crystal, symmetry, system, measured, theory, average volume per atom [Å3/atom]
tetragonal PbCsBr2Cl, P4/mmm, +2% biaxial strain in the (110) plane, -, LDA, 37.7
Ruddlesden-Popper barium orthostannate, I4/mmm, -3% biaxial strain in the (110) plane, unstrained Ba2SnO4 (I4/mmm): volume 16.17 Å³/atom (diffraction), BLYP, 17.2
HgCdSTe, R3m, -0.75% biaxial strain in the (10-10) plane, -, PET-OMAD-S (machine-learned potential), 29.3
orthorhombic GaInPSb, Pmm2, -, -, SevenNet-0 (machine-learned potential), 28.0